LaScAl<sub>2</sub>O<sub>6</sub> (lanthanum scandium aluminum oxide) [P2<sub>1</sub>/c] / optB86b-vdW / calculated band gap: 3.8 eV
Ag<sub>3</sub>Pt<sub>3</sub>Si<sub>2</sub> (silver platinum silicide) [Pmmm] / PBE / DOS within ~0.2 eV of E<sub>F</sub>: 0.518 states/eV per atom
Zr3TiN2 [Pm], +2.4% biaxial strain in the (010) plane / PET-MAD-S 1.6 (machine-learned potential) / cell volume per atom: 16 Å^3/atom
LiNbO3-type zinc metastannate [R3c], uniaxially strained by +2% along [11-20], zero transverse strain / PBEsol / m<sub>e</sub>*: 0.18 m₀
cubic germanium monotelluride [Fm-3m] / PBE / Poisson's ratio (Hill): 0.169 / polycrystalline longitudinal sound velocity: 4.131 km/s / polycrystalline shear wave velocity: 2.608 km/s / θ<sub>D</sub>^el: 284.9 K [measured: GeTe (R3m): longitudinal speed of sound = 3.3 km/s (polycrystal, resonant ultrasound spectroscopy); GeTe (rhombohedral, R3m): Poisson's ratio = 0.25 (ceramic, 300 K, derived from ultrasonic sound velocities), transverse speed of sound = 1.959 km/s (ceramic, 300 K, ultrasonic flaw detector); GeTe (trigonal, distorted NaCl, R3m): Debye temperature = 205 K (calorimetric, 3-D Debye fit to heat capacity, 50 K to room temperature)]
Ba<sub>2</sub>SbVO<sub>6</sub> [I4/mmm] / PBE+U / cell volume per atom: 14 Å^3/atom
In2Te3, sheet / PBEsol+D3(BJ) / DOS within ~0.2 eV of E<sub>F</sub>: 0.384 states/eV per atom
W<sub>2</sub>MoSi<sub>6</sub> (tungsten molybdenum silicide) [C222] / PBE / cell volume per atom: 14 Å^3/atom